Simulation summary

1. AuBSe2 (I-42d): r2SCAN mean atomic volume 19.0 Å³ per atom
2. Zn3Cd2S2Se3 (R3m), -1% (11-20) biaxial strain: PBEsol mean atomic volume 23.0 Å³ per atom
3. fluorite-type MgF2: LDA mean atomic volume 9.5 Å³ per atom; vs experiment: MgF2 (P42/mnm): volume 10.87 Å³/atom (diffraction)
4. ScAgS2 (P-421m): PBEsol mean atomic volume 18.5 Å³ per atom